At the r2SCAN+rVV10 level, Bi₇Ge₈TaTe₂₀ (space group Cm) shows a theoretical bandgap energy of 0.2 eV. According to DFT (LDA), Sc₂MgN (scandium magnesium nitride) (space group P6₃/mmc) has a theoretical bandgap energy of 0.0 eV. According to DFT-HSE06, In₇OsV₈O₃₂ (indium osmium vanadium oxide) (space group C2/m) has a theoretical bandgap energy of 1.6 eV. At the DFT-r2SCAN level, PbBi₈Si₇O₂₈ (space group Cm) shows a theoretical bandgap energy of 1.6 eV. According to r2SCANh, CuAu-ordered GaAlAs₂ (space group P4̄m2) has a theoretical bandgap energy of 2.0 eV. According to G0W0 with spin-orbit coupling, Sc₂Se₂S (space group C2/m) has a theoretical bandgap energy of 1.9 eV. According to DFT-HSE06, YNbN₂ (yttrium niobium nitride) (space group R3̄m) has a theoretical bandgap energy of 0.0 eV. According to DD-r2SCANH with spin-orbit coupling, BaGaAlSe₄ (barium gallium aluminum selenide) (space group P4/nbm) has a theoretical bandgap energy of 3.7 eV. According to DFT-r2SCAN, intermetallic CoIr (space group P6̄m2) (no spin) has a theoretical bandgap energy of 0.0 eV. According to DFT-HSE06, InGeSe3 (space group R-3) has a theoretical bandgap energy of 1.3 eV. According to r2SCAN0, Y₈GaAl₇O₂₄ (yttrium gallium aluminum oxide) (space group P1̄) has a theoretical bandgap energy of 8.7 eV. At the DFT-HSE06 level, LiHoW2O8 (space group P2/c) (remark: 4f levels left out) shows a theoretical bandgap energy of 5.1 eV. According to DFT-r2SCAN, Sr₃NiPtO₆ (strontium nickel platinum oxide) (space group R3̄c) has a theoretical bandgap energy of 2.3 eV. According to DFT-HSE06, BaW2O6(TeO3) (space group Pnma) has a theoretical bandgap energy of 4.3 eV. According to DFT-HSE06, Pb₈Ti₇SnO₃₂ (lead titanium tin oxide) (space group Fmm2) has a theoretical bandgap energy of 2.5 eV. At the DFT-PBEsol level, NaNiAsO₄ (space group R3̄) shows a theoretical bandgap energy of 1.4 eV. According to HSE06 with spin-orbit coupling, chalcopyrite TlCuS₂ has a theoretical bandgap energy of 0.1 eV. At the DD-RSH-CAM with spin-orbit coupling level, SiAs₄Se₈ (space group P1̄) shows a theoretical bandgap energy of 2.0 eV. According to DFT-HSE06, BaYAuSe₃ (barium yttrium gold selenide) (space group Cmcm) has a theoretical bandgap energy of 1.9 eV. At the G0W0 with spin-orbit coupling level, strontium orthostannate (space group P4₂/ncm) shows a theoretical bandgap energy of 5.3 eV. Experimentally, Sr2SnO4 (Cmce) has an optical gap of 4.6 eV (roughly, at an unstated temperature, by optical absorption). According to DFT-HSE06, SrPdF₅ (strontium palladium fluoride) (space group C2/c) has a theoretical bandgap energy of 2.9 eV. At the DFT-r2SCAN level, Ba₁₉In₉N₉ (barium indium nitride) (space group C2/m) shows a theoretical bandgap energy of 0.0 eV. According to DFT-r2SCAN, Ho2CuS (space group Cmcm) (remark: 4f levels left out) has a theoretical bandgap energy of 0.0 eV. At the DFT-HSE06 level, intermetallic Sr₂MgBi₂ (space group Cmc2₁) shows a theoretical bandgap energy of 1.0 eV. At the r2SCANh level, Ba7CdSn12O32 (space group Cm) shows a theoretical bandgap energy of 3.2 eV. According to DFT-HSE06, Sr₅La₆Nb₄O₂₄ (strontium lanthanum niobium oxide) (space group I4₁/a) has a theoretical bandgap energy of 4.7 eV. At the r2SCAN+rVV10 level, V5S8 (space group C2/m) shows a theoretical bandgap energy of 0.1 eV. According to G0W0 with spin-orbit coupling, AgInGeSe₄ (space group I4̄) has a theoretical bandgap energy of 1.9 eV. In the lab, AgInGeSe4 (tetragonal) shows a band gap of 1.58 eV. At the PBE0 level, Zn₇NiHf₈F₄₈ (zinc nickel hafnium fluoride) (space group R3̄) shows a theoretical bandgap energy of 7.5 eV. According to an optimally tuned hybrid with spin-orbit coupling, CuHg₂AlS₄ (copper mercury aluminum sulfide) (space group I4̄) has a theoretical bandgap energy of 1.5 eV. According to DFT-HSE06, Cu₂CdSn₃S₈ (copper cadmium tin sulfide) (space group R3̄m) has a theoretical bandgap energy of 1.5 eV. According to HSEsol, Be8Cd7PbGe16P32 (space group I-4) has a theoretical bandgap energy of 0.4 eV.